| Compound | Symmetry | Case | Theory | Remark | Result | measured |
|---|---|---|---|---|---|---|
| AlB2As3 | I-4m2 | - | DFT (r2SCAN) | - | lattice constant a 3.559 Å; lattice constant c 15.67 Å; density 4.575 g/cm³; mean distance to the nearest neighbour 2.169 Å | - |
| D022 NbAl3 | - | - | MACE-MPA-0 (machine-learned potential) | - | volume 15.5 Å³ per atom | - |
| CrAlS3 | Cmc2_1 | - | PBEsol0 | - | largest spin moment on one atom 3.048 μB | - |
| ordered PbS0.4Se0.6 | I4/mmm | biaxial ε∥ = -1.5%, (001) plane | evGW0@r²SCAN | - | computed smallest direct gap 0.621 eV | - |
| TiWSSe3 | P3m1 | - | rVV10 | without LO-TO splitting | top optical phonon 328 cm⁻¹ | - |
| TiClI3 | P6_3mc | pressure: 1.5 GPa | HSE06+D3 | - | change in volume -16.89 % | - |
| α-Co | P6_3/mmc | under uniaxial strain of +1% in the [1-100] direction | PBEsol+DMFT | - | largest lasting moment of a d shell in the paramagnet 0.655 μB; largest instantaneous moment of a d shell 1.587 μB; mass enhancement of the quasiparticles 2.031 | - |
| Y2InSc3O6 | C2/m | - | r²SCAN+D3(BJ) | - | volume 16.1 Å³ per atom | - |
| GeSi5C5Sn | P3m1 | pressure: 5 GPa | hybrid DFT (HSE06) | - | density of states within about 0.4 eV of the Fermi level 0.096 states/eV per atom | - |
| Ba2CaMoO6 | C2/m | - | hybrid DFT (HSE06) | - | energy of formation -2.72 eV per atom | - |
| Lu2Ti2O7 | C2/m | - | mBEEF | - | computed band gap 4.26 eV | - |
| scheelite-type CaMoO4 | I41/a | +3% uniaxial strain along [110], other dimensions held | PET-OMAD-S (machine-learned potential) | - | lowest optical phonon at the zone centre (negative if imaginary) 107.6 cm⁻¹ | - |
| Sr4Mn4Sn3Ge | I4mm | - | DFT (r2SCAN) | not the ground state | density of states within about 0.4 eV of the Fermi level 0.503 states/eV per atom; spin polarisation near the Fermi level -47.46 %; largest spin moment on one atom 4.381 μB | - |
| Sn2TiS2Se4 | P-3m1 | biaxial ε∥ = +1.5%, (0001) plane | HSE06+D3(BJ) | - | volume 22.9 Å³ per atom | - |
| ScPSe3 | P2_1/m | - | PET-OMAD-S+D3(BJ) (machine-learned potential) | - | volume 20.8 Å³ per atom | - |
| Sr2PdPtPb6 | Amm2 | - | DFT (PBEsol) | - | density of states within about 0.2 eV of the Fermi level 0.399 states/eV per atom | - |
| TlHfS2Cl | P2_1/m | uniaxial [010] strain of +3%, laterally clamped | GW (G0W0@HSE06) | - | computed band gap 2.76 eV | - |
| TaRuIrCu | Pmmm | - | BLYP | - | computed band gap 0.00 eV | - |
| HfZrS2Se2 | Cm | - | HSE06+D3 | without LO-TO splitting | top optical phonon 316 cm⁻¹ | - |
| F | Fmmm | pressure: 2 GPa | HSE06+D3 | doubtful: two programs disagree under rVV10 | computed band gap 5.63 eV | - |
| Be2HgZnTe4 | Cm | - | DFT (r2SCAN) | - | energy of formation -0.36 eV per atom | - |
| RbVN2 | Fd-3m | - | rev-vdW-DF2 | - | computed band gap 0.54 eV | - |
| LiC2O2 | C2/m | biaxial ε∥ = +1%, (010) plane | DFT (r2SCAN) | - | volume 11.1 Å³ per atom | - |
| KNaSe | F-43m | - | DFT (PBEsol) | - | bulk modulus 21 GPa | - |
| SrMg2Al2 | I4/mmm | - | optB86b-vdW | - | density of states within about 0.2 eV of the Fermi level 0.487 states/eV per atom | - |
| YZnAsO | R-3m | - | PBEsol+U | - | computed band gap 0.79 eV | YZnAsO (P4/nmm): band gap 1.9 eV (optical) |
| Pb3SeTe2 | Immm | +1% biaxial strain in the (001) plane | GFN1-xTB (tight binding) | - | volume 29.0 Å³ per atom | - |
| C54 TiSi2 | Fddd | biaxial ε∥ = -1%, (010) plane | MACE-MPA-0 (machine-learned potential) | - | volume 13.8 Å³ per atom | unstrained TiSi2 (Fddd): volume 14.14 Å³/atom (diffraction) |
| C3S2 | Cmce | - | optPBE-vdW | - | volume 22.1 Å³ per atom | - |
| LaHfCu2 | P4/mmm | - | hybrid DFT (HSE06) | - | computed band gap 0.00 eV | - |
| Cs2HgGeSe4 | I-42m | - | HSE12 | - | computed band gap 2.94 eV | - |
| KBrF | I4/mmm | - | DFT (r2SCAN) | - | volume 23.8 Å³ per atom | - |